{"formula": "Pt7NiGe3Si5", "sg": "Pm", "xc": "DFT (PBEsol)", "shortest Pt–X distance (X in the first shell) [Å]": 2.395, "longest Pt bond length in the first coordination shell [Å]": 3.032}
{"formula": "HfBr2", "case": "sheet", "xc": "WC", "remark": "doubtful", "orientationally averaged effective hole mass (harmonic average) [mₑ]": 0.928}
{"formula": "Al3NP2", "sg": "C222", "case": "-2% uniaxial strain along [100]", "xc": "MACE-MPA-0 (machine-learned potential)", "mean atomic volume [Å³/atom]": 16.5}
{"formula": "MgZn5O6", "sg": "Cm", "case": "-2.25% biaxial strain in the (001) plane, other dimensions held", "xc": "MACE-MPA-0+D3(BJ) (machine-learned potential)", "elastic strain energy [meV/atom]": 12.13, "mean in-plane stress σ_∥ (positive = tensile) [GPa]": -7.457}
{"formula": "rock-salt TiN", "sg": "Fm-3m", "xc": "DFT (PBEsol)", "N(E_F) [states/eV per atom]": 0.405, "⟨v_F⟩ [10⁵ m/s]": 7.391}
{"formula": "cubic perovskite CsCdF3", "xc": "SCAN", "mean atomic volume [Å³/atom]": 17.9}
{"formula": "Sn2SeTe", "sg": "R-3m", "case": "on the lattice of Pb2SeTe", "xc": "DFT (PBE)", "Hill-averaged shear modulus G_H [GPa]": 24.05, "polycrystalline Young's modulus (Hill) [GPa]": 57.53, "second-order elastic constant C11 [GPa]": 61.77, "second-order elastic constant C12 [GPa]": 13.72, "second-order elastic constant C13 [GPa]": 19.78, "second-order elastic constant C33 [GPa]": 54.14}
{"formula": "K5Sr2P3", "sg": "Fmmm", "xc": "PBE+D3(BJ)", "orientationally averaged effective hole mass (harmonic average) [mₑ]": 0.640}
{"formula": "LiAsSe2", "sg": "C2/m", "case": "started as P-1", "xc": "DFT (PBEsol)", "Θ_D (elastic) [K]": 240.1}
{"formula": "wurtzite AlP", "xc": "DFT (PBEsol)", "electron effective mass m* [mₑ]": 0.32}
{"formula": "LaRuSi", "sg": "P4/nmm", "case": "-3% biaxial strain in the (001) plane", "xc": "DFT (PBEsol)", "density of states within about 0.2 eV of the Fermi energy [states/eV per atom]": 0.810, "elastic strain energy [meV/atom]": 28.71, "mean in-plane stress σ_∥ (positive = tensile) [GPa]": -6.787}
{"formula": "InGaPAs", "sg": "Pmm2", "case": "-1% biaxial strain in the (100) plane", "xc": "PBE+D3(BJ)", "mean atomic volume [Å³/atom]": 24.2}
{"formula": "η-AuSn4", "sg": "Ccce", "case": "+1.6% biaxial strain in the (010) plane, other dimensions held", "xc": "WC", "density of states within about 0.2 eV of the Fermi energy [states/eV per atom]": 0.468}
{"formula": "ordered Ga0.5Al0.5Sb", "sg": "P3m1", "xc": "PBEsol+D3(BJ)", "formation energy [eV atom⁻¹]": -0.05}
{"formula": "tetragonal ZrO2", "case": "+3% shear strain between [001] and [100]", "xc": "rigid-ion Morse (force field)", "remark": "doubtful: this method may have relaxed the cell to another structure than the given one", "minimum optical phonon frequency ω_min at the Γ point (imaginary modes negative) [cm^-1]": 193.4}
{"formula": "ordered Sn0.875Ge0.125", "sg": "P-43m", "case": "-0.75% biaxial strain in the (110) plane", "xc": "DFT-LDA", "density of states within about 0.2 eV of the Fermi energy [states/eV per atom]": 0.042, "elastic strain energy [meV/atom]": 1.057, "mean in-plane stress σ_∥ (positive = tensile) [GPa]": -0.757}
{"formula": "WMo2S4TeSe", "case": "sheet, -3% biaxial strain in its plane", "xc": "DFT (PBEsol)", "remark": "doubtful", "electron affinity [eV]": 3.57}
{"formula": "MoN", "sg": "P63/mmc", "case": "at 12 GPa", "xc": "rSCAN", "density of states within about 0.2 eV of the Fermi energy [states/eV per atom]": 0.350}
{"formula": "BiSb", "sg": "R3m", "xc": "PET-OMat-S (machine-learned potential)", "minimum optical phonon frequency ω_min at the Γ point (imaginary modes negative) [cm^-1]": 98.53}
{"formula": "ZrAgSi2", "sg": "P4/nmm", "xc": "TPSS", "density of states within about 0.2 eV of the Fermi energy [states/eV per atom]": 0.400}
{"formula": "RhCo4Ag", "sg": "P-6", "xc": "DFT (PBE)", "calculated bandgap energy [eV]": 0.00}
{"formula": "W2MoSi6", "sg": "C222", "case": "-3% biaxial strain in the (010) plane, other dimensions held", "xc": "DFT (PBEsol)", "minimum optical phonon frequency ω_min at the Γ point (imaginary modes negative) [cm^-1]": 165.9}
{"formula": "Heusler LuAu2In", "xc": "r2SCAN meta-GGA", "density of states within about 0.2 eV of the Fermi energy [states/eV per atom]": 0.384, "⟨v_F⟩ [10⁵ m/s]": 9.428}
{"formula": "IrGe", "sg": "Pnma", "xc": "r2SCAN meta-GGA", "unit-cell edge length a [Å]": 5.570, "unit cell dimension b [Å]": 3.594, "c-axis length [Å]": 6.268, "volumetric mass density [g/cm³]": 14.02, "average nearest-neighbour interatomic distance [Å]": 2.484, "shortest Ir–X distance (X in the first shell) [Å]": 2.484, "experimental value": "a = 5.6, b = 3.494, c = 6.287 Å (295 K, powder X-ray diffraction, on the paper's own axes)"}